According to GFN1-xTB (tight binding), zinc-blende InP (space group F-43m) (+1.5% biaxial strain in the (111) plane) has a mean atomic volume of 27.1 Å3/atom. Experiment gives unstrained InP (F-43m) a volume of 25.27 Å³/atom (diffraction).
At the PBE+D3 level, CaCl2 (space group Fm-3m) shows a mean atomic volume of 25.3 Å3/atom. Experiment gives CaCl2 (Pnnm) a volume of 28.09 Å³/atom (diffraction).
According to PET-OMAD-S+D3(BJ) (machine-learned potential), zinc-blende AlP has a mean atomic volume of 20.0 Å3/atom.
According to DFT-PBEsol, sphalerite-type CdTe (biaxially strained by +2.4% in the (001) plane) has a mean atomic volume of 34.7 Å3/atom. Measurements on unstrained CdTe (F-43m) find a volume of 34.01 Å³/atom (diffraction).
According to DFT-PBEsol, PtCuAl2 (space group P-6m2) has a mean atomic volume of 14.2 Å3/atom.
At the Stillinger-Weber (force field) level, Hg2SeS (space group P-4m2) shows a mean atomic volume of 26.6 Å3/atom.
At the DFT (LDA) level, SrHgO2 (space group R-3m) shows a mean atomic volume of 18.7 Å3/atom. In the lab, SrHgO2 (P3221) shows a volume of 20.14 Å³/atom (diffraction).
According to CHGNet 0.3.0 (machine-learned potential), AuIn2 (space group Fm-3m) (biaxially strained by -1% in the (001) plane) has a mean atomic volume of 24.9 Å3/atom. When unstrained AuIn2 (Fm-3m) is measured, the volume is 22.91 Å³/atom (diffraction).
At the PET-OMAD-S (machine-learned potential) level, pyrite-type OsSe2 shows a mean atomic volume of 17.4 Å3/atom. In the lab, it shows a volume of 17.52 Å³/atom (diffraction).
At the PET-OMAD-S (machine-learned potential) level, rock-salt LaTe shows a mean atomic volume of 32.6 Å3/atom. Experimentally, LaTe (Fm-3m) has a volume of 33.11 Å³/atom (diffraction).
At the DFT (LDA) level, zinc-blende ZnS (+1.5% strain applied along the [001] axis) shows a mean atomic volume of 18.5 Å3/atom. In the lab, unstrained ZnS (F-43m) shows a volume of 19.84 Å³/atom (diffraction).
According to vdW-DF-C09, matlockite-type SrFCl (space group P4/nmm) has a mean atomic volume of 19.0 Å3/atom. In experiments on it, the volume is 19.74 Å³/atom (diffraction).
At the PET-OMat-S (machine-learned potential) level, ScInN2 (space group P-4m2) shows a mean atomic volume of 15.4 Å3/atom.
At the DFT-PBEsol level, B11 ZrAg (space group P4/nmm) shows a mean atomic volume of 19.4 Å3/atom. Experimentally, it has a volume of 19.85 Å³/atom (diffraction).
At the SevenNet-l3i5 (machine-learned potential) level, WMoC (space group R3m) shows a mean atomic volume of 12.8 Å3/atom.
At the DFT-PBE level, rock-salt ZrC (space group Fm-3m) shows a mean atomic volume of 13.1 Å3/atom. When it is measured, the volume is 12.98 Å³/atom (298 K, diffraction).
At the PET-OMAD-S (machine-learned potential) level, B2 ZrRu (space group Pm-3m) shows a mean atomic volume of 16.8 Å3/atom. Experimentally, it has a volume of 17.16 Å³/atom (diffraction).
At the MACE-MPA-0 (machine-learned potential) level, PtAl2 (space group P-3m1) shows a mean atomic volume of 15.9 Å3/atom. Experimentally, PtAl2 (Fm-3m) has a volume of 17.20 Å³/atom (diffraction).
At the DFT-PBEsol level, Be2C (space group Fm-3m) shows a mean atomic volume of 6.7 Å3/atom. In experiments on it, the volume is 6.77 Å³/atom (diffraction).
According to DFT-r2SCAN, shandite-type Ni3Sn2S2 (P = 5 GPa) has a mean atomic volume of 15.4 Å3/atom. As measured, Ni3Sn2S2 (R-3m) at ambient pressure has a volume of 16.19 Å³/atom (diffraction).
According to optB88-vdW, graphite (C) (space group P63/mmc) has a mean atomic volume of 8.8 Å3/atom. When C (P63/mmc) is measured, the volume is 8.82 Å³/atom (diffraction).
At the PET-OMAD-S (machine-learned potential) level, BAl3As4 (space group R3m) shows a mean atomic volume of 20.6 Å3/atom.
At the DFT-PBEsol level, B2NP (space group P-4m2) (+0.5% strain applied along the [001] axis) shows a mean atomic volume of 8.6 Å3/atom.
At the DFT (LDA) level, TlBiS2 (space group R-3m) shows a mean atomic volume of 25.7 Å3/atom. In the lab, TlBiS2 (R-3m) shows a volume of 26.59 Å³/atom (295 K, diffraction).